First-principles data

SevenNet-0 (machine-learned potential) predicts that brownmillerite-type C2A (P = 2 GPa) has a mean atomic volume of 11.5 Å³ per atom. HSE06 predicts that ScZr$_2$Au$_3$Al$_3$ (Amm2, No. 38) has a mean atomic volume of 18.5 Å³ per atom. PBEsol gives Mn$_6$Ga$_2$C (Fm$\bar{3}$m, No. 225) a mean atomic volume of 11.3 Å³ per atom. PET-OMAD-S (machine-learned potential) predicts that Ru$_2$CuAl$_6$ (C2/m, No. 12) (P = 5 GPa) has a mean atomic volume of 13.3 Å³ per atom. PBEsol predicts that CaAu$_5$Pb$_2$ (Immm, No. 71) has a mean atomic volume of 22.6 Å³ per atom. PBEsol gives Ti2Co3Zn (R-3m) a mean atomic volume of 12.3 Å³ per atom. PET-MAD-S 1.6 (machine-learned potential) predicts that AgSn$_2$Sb (R$\bar{3}$m, No. 166) (P2/m site ordering, fraction of unlike pairs = 50%) has a mean atomic volume of 26.1 Å³ per atom. PBEsol gives In$_4$As$_3$Sb (P$\bar{4}$m2, No. 115) a mean atomic volume of 29.6 Å³ per atom. r2SCAN predicts that Pd$_5$In (C2/m, No. 12) has a mean atomic volume of 15.6 Å³ per atom. vdW-DF2 predicts that C$_7$H$_3$F$_2$As (P2$_1$/m, No. 11) (P = 4 GPa) has a mean atomic volume of 11.3 Å³ per atom. r2SCAN+rVV10 gives NbMoSeTe$_3$ (P$\bar{6}$m2, No. 187) (uniaxially strained by -2.25% along [1$\bar{1}$00]) a mean atomic volume of 24.9 Å³ per atom. r2SCAN gives Rb$_2$WClI$_2$Br$_3$ (Fmm2, No. 42) (uniaxially strained by +0.5% along [100]) a mean atomic volume of 35.1 Å³ per atom. r2SCAN gives Eu$_2$ZnH$_6$ (P$\bar{3}$m1, No. 164) a mean atomic volume of 10.6 Å³ per atom. MACE-MPA-0 (machine-learned potential) gives AgCu4NiSn2 (Pmm2) a mean atomic volume of 15.0 Å³ per atom. PET-OMAD-S (machine-learned potential) gives Ta$_4$Mo$_3$W (P4/mmm, No. 123) a mean atomic volume of 16.4 Å³ per atom. PBEsol predicts that Ir2Ni (P-3m1) (+0.75% biaxial strain in the (11-20) plane) has a mean atomic volume of 13.2 Å³ per atom. HSE06 predicts that chalcopyrite AgGaS2 (I-42d) has a mean atomic volume of 21.7 Å³ per atom. When it is measured, the volume is 21.30 Å³/atom (diffraction). PBEsol gives Co$_5$PdAl$_6$ (Cmmm, No. 65) a mean atomic volume of 11.8 Å³ per atom. LDA predicts that Ti$_2$MoN$_3$ (Immm, No. 71) (P = 6 GPa) has a mean atomic volume of 9.2 Å³ per atom. r2SCAN+rVV10 gives diindium selenide (In$_2$Se) (P$\bar{3}$m1, No. 164) a mean atomic volume of 27.0 Å³ per atom. rMS-RPBEl gives V$_2$MoGe$_2$ (P4/mbm, No. 127) a mean atomic volume of 14.3 Å³ per atom. AM05 gives RbKZnS (F$\bar{4}$3m, No. 216) a mean atomic volume of 28.5 Å³ per atom. r2SCAN predicts that C14 TiCr$_2$ (P6$_3$/mmc, No. 194) (P = 9 GPa) has a mean atomic volume of 12.7 Å³ per atom. Measurements on TiCr2 (P63/mmc) at ambient pressure find a volume of 14.05 Å³/atom (diffraction). r2SCAN-L gives YAl2Ga6 (P6/mmm) a mean atomic volume of 18.5 Å³ per atom. PET-OMAD-S+D3(BJ) (machine-learned potential) gives arsenic(V) chloride (AsCl$_5$) (C2/m, No. 12) a mean atomic volume of 24.8 Å³ per atom. PBEsol gives NbNi7 (Fm-3m) a mean atomic volume of 11.2 Å³ per atom. PBEsol gives LaMn$_2$GeSi (I4mm, No. 107) (FM) a mean atomic volume of 16.9 Å³ per atom. MACE-MPA-0 (machine-learned potential) predicts that MgZn$_2$O$_3$ (P$\bar{3}$m1, No. 164) has a mean atomic volume of 10.0 Å³ per atom. PBEsol predicts that Mg$_2$Hg$_2$BeZn$_3$S$_8$ (Pm, No. 6) has a mean atomic volume of 20.8 Å³ per atom. PBEsol gives SnGeC$_4$ (Cm, No. 8) a mean atomic volume of 11.9 Å³ per atom. EAM (force field) gives Ag$_4$Au$_4$Al (Cm, No. 8) (+1% (001) biaxial strain) a mean atomic volume of 16.9 Å³ per atom. PET-MAD-S 1.6 (machine-learned potential) gives Ba$_3$Hg$_4$Ge$_2$ (C2/m, No. 12) a mean atomic volume of 31.3 Å³ per atom.